Calculated properties

We ran HSE06 on IrB4 (R-3m) and found that its DOS within ~0.2 eV of EF is 0.235 states/eV per atom. When 1T-PdSe₂ (under 15 GPa) is calculated with r2SCAN, the DOS within ~0.2 eV of EF is 0.401 states/eV per atom and the mean Fermi speed is 6.448 10⁵ m/s. We ran v2-sregTM on tetragonal Ga₂TaTi₄V (I4/mmm) (under biaxial strain of +1% in the (001) plane) and found that its DOS within ~0.2 eV of EF is 1.147 states/eV per atom, its electron spin polarization in an energy window around EF is -18.07 % and its largest single-site spin moment (m_max) is 1.351 Bohr magnetons. We ran PBEsol on orthorhombic C₃Si₂Sn₃ (Fmm2) and found that its DOS within ~0.2 eV of EF is 0.559 states/eV per atom. When orthorhombic AsNbP₂Ta₂ (Amm2) (-1% strain applied along the [001] axis) is calculated with r2SCAN, the DOS within ~0.2 eV of EF is 0.158 states/eV per atom, the strain energy is 1.177 meV per atom and the uniaxial stress σ (positive in tension) is -2.235 GPa. When tetragonal GeSbZr (P4/nmm) is calculated with LDA, the DOS within ~0.2 eV of EF is 0.346 states/eV per atom. When orthorhombic B₄Cr (Immm) (+0.8% strain applied along the [100] axis) is calculated with revTPSS, the DOS within ~0.2 eV of EF is 0.116 states/eV per atom. We ran r²SCAN+rVV10 on orthorhombic GeSiVW (Pmm2) (at the lattice parameters of WTiSiGe) and found that its DOS within ~0.2 eV of EF is 0.694 states/eV per atom. When tetragonal PtRh₂Sn (P4/mmm) is calculated with PBEsol, the DOS within ~0.2 eV of EF is 0.786 states/eV per atom, the mean Fermi speed is 3.688 10⁵ m/s, the Hill shear modulus is 100.2 GPa, the Young's modulus E in the Hill approximation is 262.8 GPa, the elastic stiffness c11 is 339.8 GPa and the elastic stiffness c12 is 159.7 GPa. When tetragonal MnPrSi (P4/nmm) is calculated with EV93, the DOS within ~0.2 eV of EF is 1.337 states/eV per atom, the electron spin polarization in an energy window around EF is 60.27 % and the largest single-site spin moment (m_max) is 2.017 Bohr magnetons. In the lab, MnPrSi (Pmmn) shows an ordered moment of 2.86 μB (for Mn, 2 K, neutron powder diffraction). We ran HSE06 on rhombohedral GeMo₂Sn (R3̄m) and found that its DOS within ~0.2 eV of EF is 0.644 states/eV per atom. When trigonal InSbSn (P3m1) (+1.5% strain along [0001], no Poisson relaxation) is calculated with PBEsol, the DOS within ~0.2 eV of EF is 0.399 states/eV per atom and the mean Fermi speed is 8.861 10⁵ m/s. When Ti4PdHg (P4/mmm) is calculated with HSE06, the DOS within ~0.2 eV of EF is 0.489 states/eV per atom. We ran AM05 on orthorhombic Mo₄Nb₃Ta (Pmmm) and found that its DOS within ~0.2 eV of EF is 0.609 states/eV per atom. When orthorhombic MoW₂ (Cmcm) is calculated with TASK, the DOS within ~0.2 eV of EF is 0.423 states/eV per atom. When cubic AuInMg (F4̄3m) (at the lattice parameters of MgPtIn) is calculated with LDA, the DOS within ~0.2 eV of EF is 0.363 states/eV per atom and the mean Fermi speed is 11.36 10⁵ m/s. When Ir2Si (Fm-3m) is calculated with PBEsol, the DOS within ~0.2 eV of EF is 0.818 states/eV per atom, the mean Fermi speed is 6.596 10⁵ m/s, the Hill shear modulus is 74.02 GPa, the Young's modulus E in the Hill approximation is 203.9 GPa, the elastic stiffness c11 is 474.9 GPa and the elastic stiffness c12 is 177.3 GPa. We ran rSCAN on CaY2SnO (P4/mmm) and found that its DOS within ~0.2 eV of EF is 0.724 states/eV per atom. We ran LDA on hexagonal CuHfZn₄ (P6/mmm) (at the lattice parameters of HfPdZn₄) and found that its DOS within ~0.2 eV of EF is 0.409 states/eV per atom. We ran r²SCAN+SOC on TaTiGe2Si2 (Amm2) and found that its DOS within ~0.2 eV of EF is 0.479 states/eV per atom. When orthorhombic Al₄NiPdRu₄ (Amm2) (-1.5% strain applied along the [001] axis) is calculated with rev-vdW-DF2, the DOS within ~0.2 eV of EF is 1.055 states/eV per atom. We ran r2SCAN on tetragonal AsMn₃Te₄ (I4̄2m) (remark: not the ground state) and found that its DOS within ~0.2 eV of EF is 0.510 states/eV per atom, its electron spin polarization in an energy window around EF is -99.56 % and its largest single-site spin moment (m_max) is 4.515 Bohr magnetons. We ran LDA on rock-salt NZr (Fm3̄m) (+1.2% strain applied along the [001] axis) and found that its DOS within ~0.2 eV of EF is 0.318 states/eV per atom, its mean Fermi speed is 10.50 10⁵ m/s, its strain energy is 2.908 meV per atom and its uniaxial stress σ (positive in tension) is 6.528 GPa. When rock-salt CZr (Fm3̄m) (under biaxial strain of -1.5% in the (110) plane) is calculated with LDA+SOC, the DOS within ~0.2 eV of EF is 0.150 states/eV per atom and the mean Fermi speed is 5.310 10⁵ m/s.